Compound	Symmetry	System	Theory	Remark	Computed largest Eg near the Fermi energy [eV]	Computed HOMO-LUMO gap [eV]	Cell spin magnetic moment [μB]	Maximum site-projected spin moment [μB]	observed
SnZrBa₂O₆	Fm-3m, cubic	Al substitutional on Sn, site fraction 1/4	HSE03	doubtful: the moment doesn't fit the electron count, so bands are partly filled on this k-mesh	5.361	0.000	0.500	0.061	undoped BaZr0.5Sn0.5O3 (alloy, Pm-3m): band gap = 4.2 eV (UV-vis diffuse reflectance at room temperature)